r2SCAN+D3(BJ)-ATM run on NaAl2BiO6 (R3) (remark: doubtful) finished: ⟨ε_∞⟩ = 4.463, long-wavelength index of refraction (isotropic average) = 2.113
DFT (PBEsol) run on Mg2CdO3 (Immm) finished: mean atomic volume = 10.7 A^3/atom
DFT (PBEsol) run on BaPdCdGa (R3m), uniaxial strain ∥ [0001]: -1% (remark: without LO-TO splitting) finished: ω_max(Γ) = 172 cm⁻¹
DFT (PBEsol) run on LaSe2 (Immm), +2.25% (010) biaxial strain, out-of-plane dimension fixed finished: minimum optical phonon frequency ω_min at the Γ point (imaginary modes negative) = -38.97 cm⁻¹
DFT (PBEsol) run on Zn5S3Se2 (R3m) finished: minimum optical phonon frequency ω_min at the Γ point (imaginary modes negative) = 41.88 cm⁻¹, mean κ_lat (T = 300 K) = 13.97 W/m-K, in-plane (⊥ c) lattice thermal conductivity at 300 K = 15.13 W/m-K, average lattice thermal conductivity of the isotopically pure crystal at 300 K = 14.64 W/m-K
PET-OMat-S (machine-learned potential) run on RhMn (R-3m) (remark: not the ground state) finished: mean atomic volume = 13.3 A^3/atom; vs lab value: RhMn (Pm-3m): volume = 14.20 Å³/atom (diffraction)
DFT (PBEsol) run on Cs2RbMg3H9 (R-3m) finished: enthalpy of formation = -0.28 eV/atom
DFT (PBEsol) run on In5GaAsPSb4 (Cm), uniaxial strain ∥ [100]: +1% finished: minimum optical phonon frequency ω_min at the Γ point (imaginary modes negative) = 30.64 cm⁻¹
SCAN run on HfRhPdZn (I-4m2) finished: mean atomic volume = 15.1 A^3/atom
r2SCAN0 run on 2H-MoTe2, -1.5% axial strain along [1-100] at fixed cross-section finished: calculated band gap E_g = 1.90 eV; vs lab value: MoTe2 (P63/mmc): band gap = 1.04 eV (unstrained, layered flake in photodetector)
SevenNet-l3i5+D3(BJ) (machine-learned potential) run on LaHfNbO6 (P-31c), under biaxial strain of +1% in the (0001) plane finished: strain energy per atom = 2.387 meV atom⁻¹, average in-plane stress (σ_xx + σ_yy)/2 (tensile > 0) = 2.672 GPa
DFT (PBEsol) run on SrZn2P2 (I4/mmm) finished: bulk modulus = 64 GPa